Simulation summary

formula; symmetry; system; theory; remark; result; expt.
orthorhombic Cr3Al2Ga2; Cmmm; -; MVS; -; "density of states within about 0.2 eV of the Fermi level 0.488 states/eV per atom; spin polarisation near the Fermi level 10.69 %; largest spin moment on one atom 3.309 μB"; -
tetragonal Hf3Pd5; P4/mmm; -; DFT (PBEsol); -; "elastic constant C33 292.4 GPa; elastic constant C44 58.60 GPa; Poisson's ratio (Hill average) 0.356; longitudinal speed of sound in a polycrystal 4.388 km/s; transverse speed of sound in a polycrystal 2.074 km/s; elastic Debye temperature 271.6 K"; -
hexagonal CrS; P63/mmc; -; MACE-MPA-0 (machine-learned potential); not the ground state; energy of formation -0.5 eV/atom; CrS (monoclinic, C2/c): formation enthalpy -155.65 kJ/mol (298 K)
wurtzite GaP; P63mc; +1.12% shear strain between [1-100] and [11-20]; DD-r2SCANH; -; calculated band gap 2.1 eV; GaP (P63mc): band gap 2.19 eV (nanostructure, film, 10 K, photoluminescence excitation)
Ba2Mg4NiPt; Pm; -; DFT (r2SCAN); -; energy of formation -0.3 eV/atom; -
orthorhombic C2H6IN; Pbca; -; rVV10; -; lowest optical phonon at the zone centre (negative if imaginary) 15.28 cm⁻¹; -
monoclinic TiMo4Al; C2/m; -; EAM (force field); -; bulk modulus 172 GPa; -
triclinic Ag2HgGeSe2Te2; P1; -; GW (G0W0@HSE06); doubtful; calculated band gap 0.9 eV; -
cubic Ta7Ge; Pm-3; -; WC; -; energy of formation -0.1 eV/atom; -
monoclinic Ta3NiO8; Cm; -; hybrid DFT (HSE06); -; calculated band gap 0.0 eV; -
half-Heusler TiPtGe; F-43m; -0.75% uniaxial strain along [110]; DFT-LDA; -; volume 17 Å³/atom; -
tetragonal PbB2S4; I422; on the lattice of PbB2Se4; DFT (PBEsol); -; elastic constant C44 -2.85 GPa; -
tetragonal CSe2; P42/mnm; at 2 GPa; DFT-LDA; -; mean electron mass 0.69 m_e; -
rhombohedral Ti3TaC2N2; R-3m; -; DFT-LDA; -; density of states within about 0.2 eV of the Fermi level 0.347 states/eV per atom; -
cubic NaBa2O6Br; Fm-3m; -; rSCAN; doubtful; hole mass (harmonic mean over directions) 1.929 m_e; -
tetragonal Sc5Sb4Se; I4/m; -; DFT (r2SCAN); -; energy of formation -1.3 eV/atom; -
tetragonal Ni2FeCo; I-4m2; -; DFT-LDA; -; "density of states within about 0.2 eV of the Fermi level 1.056 states/eV per atom; mean Fermi velocity 2.422 10⁵ m/s; spin polarisation near the Fermi level -54.08 %; largest spin moment on one atom 2.476 μB; magnetocrystalline anisotropy (positive for an easy axis) 0.014 meV/atom; magnetocrystalline anisotropy per volume (positive for an easy axis) 0.227 MJ/m³"; "Fe0.25Co0.25Ni0.5 (alloy, Fm-3m): magnetic anisotropy constant 0.0004 MJ/m³ (293 K, K1; composition in %)"
rhombohedral Pb3NiO4; R-3c; -; DFT (r2SCAN); -; net moment 0.2 μB/atom; -
trigonal InGaSSe2; P3m1; -; r2SCAN+rVV10; -; energy of formation -0.6 eV/atom; -
tetragonal NbRu4Al3; P4/mmm; -; DFT (r2SCAN); -; calculated band gap 0.0 eV; -
tetragonal Ti2MoSn; P42/mmc; -; PET-OMat-S (machine-learned potential); -; volume 17 Å³/atom; -
tetragonal MnTiCu; P4/nmm; -; PET-OMat-S (machine-learned potential); -; bulk modulus 109 GPa; -
tetragonal MgLa2CoCd; P4/mmm; -; DFT (PBEsol); -; volume 26 Å³/atom; -
trigonal Ge3Sn8C; P3m1; -1.5% biaxial strain in the (0001) plane; DFT (r2SCAN); -; volume 28 Å³/atom; -
orthorhombic PtMoO4; P21212; -; DFT (r2SCAN); -; "density of states within about 0.4 eV of the Fermi level 0.532 states/eV per atom; energy relative to the P2/c order 55.34 meV/atom"; -
Ag2Se; Pn-3m; -; AM05; -; mean electron mass 0.26 m_e; Ag2Se (P212121): electron mass 0.32 m_e
Ge4SeTe3; Cm; -2.4% biaxial strain in the (001) plane; SG4; -; calculated band gap 0.2 eV; -
trigonal SrTiP2O8; P-3m1; -; hybrid DFT (HSE06); doubtful; hole mass (harmonic mean over directions) 1.855 m_e; -
rhombohedral ordered SrSi0.5Ge0.5H6; R-3m; +2.4% biaxial strain in the (0001) plane; GLLB-SC; -; calculated smallest direct gap 3.965 eV; -
rhombohedral Al3VO7; R3m; on the lattice of Ga3VO7; DFT (r2SCAN); -; hole mass (harmonic mean over directions) 2.307 m_e; -
K5PtCuO2; P4/mmm; -; DFT (r2SCAN); doubtful: the gap is so narrow that the bands may be crossed or inverted; calculated band gap 0.1 eV; -
orthorhombic CO2; Pbcn; at 1 GPa; r2SCAN+D3(BJ); doubtful; hole mass (harmonic mean over directions) 2.752 m_e; -